When monoclinic Ge3SO6 in P2_1/m is calculated with rev-vdW-DF2, the average first-shell bond length around the Ge site is 2.114 angstrom.
We ran PET-OMat-S (machine-learned potential) on galena (PbS) in Fm-3m (-0.75% biaxial strain in the (001) plane) (remark: without LO-TO splitting) and found that its highest phonon wavenumber at q = 0 (without LO–TO splitting) is 59 cm^-1. When unstrained PbS (Fm-3m) is measured, the highest zone-centre phonon is 65.04 cm⁻¹ (300 K, zone-centre TO phonon).
When hexagonal AlTi in P-6m2 is calculated with DFT-PBE, the cell volume per atom is 16.7 Å³ per atom.
When PbHgTe2 in R-3m is calculated with rSCAN (remark: doubtful: it includes the strain energy of another functional's geometry), the enthalpy of formation is -0.24 eV/atom.
When hexagonal MoWS4 in P-6m2 (+2.25% biaxial strain parallel to (0001), zero out-of-plane strain) is calculated with GW (G0W0 from LDA), the calculated Eg is 1.06 eV. Measurements on unstrained MoWS4 (alloy, P63/mmc) find a band gap of 1.4 eV (photoluminescence at ambient conditions).
We ran DFT-PBEsol on monoclinic AlScN2 in C2/m (+1% biaxial strain parallel to (001)) (remark: without LO-TO splitting) and found that its highest phonon wavenumber at q = 0 (without LO–TO splitting) is 707 cm^-1.
When Rh is calculated with LAK, the cell volume per atom is 14.5 Å³ per atom. When it is measured, the volume is 13.75 Å³/atom (diffraction).
We ran DFT-PBE on Al and found that its theoretical density is 2.713 g/cm3, its mean NN distance is 2.858 angstrom, its lattice parameter a is 4.042 angstrom and its mean Al-site bond distance (CN = 12) is 2.858 angstrom. Measurements on it find a density of 2.7 g/cm³ (cubic, 293 K) and a = 4.05 Å (298 K, 99.996% purity).